Calculations on 15R-SiC with GGA-PBEsol yield a D_calc of 3.216 g cm⁻³, an average distance from each atom to its closest neighbor of 1.886 Å, a cell parameter a of 3.080 Å, a c lattice constant of 37.79 Å and a closest interatomic contact involving silicon of 1.885 Å. Experiment gives it a density of 3.21 g/cm³ (15R) and a = 3.08, c = 37.801 Å (15R).
Calculations on TaWMoIr (F-43m) with GGA-PBEsol yield a D_calc of 17.36 g cm⁻³, an average distance from each atom to its closest neighbor of 2.727 Å, a cell parameter a of 6.299 Å and a ⟨d_NN⟩ (Ir site, 8-fold coordination) of 2.727 Å.
Calculations on Ag1 Ni2 Sn1 (Fm-3m) with GGA-PBEsol yield a D_calc of 10.13 g cm⁻³, an average distance from each atom to its closest neighbor of 2.636 Å, a cell parameter a of 6.088 Å and a ⟨d_NN⟩ (Ag site, 8-fold coordination) of 2.636 Å.
With GGA-PBEsol, we obtain for Mg1 Te3 Zn2 (I-4m2) a D_calc of 5.013 g cm⁻³, an average distance from each atom to its closest neighbor of 2.662 Å, a cell parameter a of 4.362 Å, a c lattice constant of 18.72 Å and a ⟨d_NN⟩ (Mg site, 4-fold coordination) of 2.767 Å.
With GGA-PBEsol, we obtain for Fe1 Sc2 (I4/mcm) a D_calc of 4.532 g cm⁻³, an average distance from each atom to its closest neighbor of 2.668 Å, a cell parameter a of 6.170 Å, a c lattice constant of 5.612 Å and a ⟨d_NN⟩ (Sc site, 4-fold coordination) of 2.668 Å.
With GGA-PBEsol, we obtain for cubic BaCl2 a D_calc of 3.636 g cm⁻³, an average distance from each atom to its closest neighbor of 3.137 Å, a cell parameter a of 7.246 Å and a ⟨d_NN⟩ (Cl site, 4-fold coordination) of 3.137 Å. In the lab, it shows a = 7.311 Å (fluorite). In the lab, BaCl2 (Pnma) shows a density of 3.86 g/cm³ (anhydrous).
With r²SCAN, we obtain for C2 Si1 Ta1 (P-6m2) a D_calc of 8.206 g cm⁻³, an average distance from each atom to its closest neighbor of 2.015 Å, a cell parameter a of 3.490 Å, a c lattice constant of 4.471 Å and a ⟨d_NN⟩ (Si site, 5-fold coordination) of 2.103 Å.
With GGA-PBEsol, we obtain for Ga2 V1 (P6/mmm) a D_calc of 7.469 g cm⁻³, an average distance from each atom to its closest neighbor of 2.536 Å, a cell parameter a of 4.324 Å, a c lattice constant of 2.614 Å and a ⟨d_NN⟩ (Ga site, 3-fold coordination) of 2.497 Å.
Calculations on Mg1 Pb1 Se2 (P4/mmm) with r²SCAN yield a D_calc of 6.303 g cm⁻³, an average distance from each atom to its closest neighbor of 2.947 Å, an avg. distance from Pb to its 6 NNs of 2.949 Å and an avg. distance from Mg to its 6 NNs of 2.949 Å.
Calculations on Li2ICl (P4/mmm) with GGA-PBEsol yield a D_calc of 3.396 g cm⁻³, an average distance from each atom to its closest neighbor of 2.754 Å, an avg. distance from Cl to its 6 NNs of 2.783 Å and an avg. distance from I to its 6 NNs of 2.783 Å.
With GGA-PBEsol, we obtain for C2 Ni1 Y1 (Amm2) a D_calc of 6.031 g cm⁻³, an average distance from each atom to its closest neighbor of 1.817 Å, a cell parameter a of 3.560 Å, a lattice constant b of 4.480 Å, a c lattice constant of 5.927 Å and a ⟨d_NN⟩ (Y site, 14-fold coordination) of 2.755 Å. Experiment gives C2 Ni1 Y1 (Amm2) a = 3.572, b = 4.507, c = 6.032 Å (single crystal, 320 K, single-crystal X-ray diffraction, on the paper's own axes).
With GGA-PBEsol, we obtain for Al2AsP (P3m1) a D_calc of 3.065 g cm⁻³, an average distance from each atom to its closest neighbor of 2.395 Å, a cell parameter a of 3.934 Å, a c lattice constant of 6.464 Å and a ⟨d_NN⟩ (As site, 4-fold coordination) of 2.440 Å.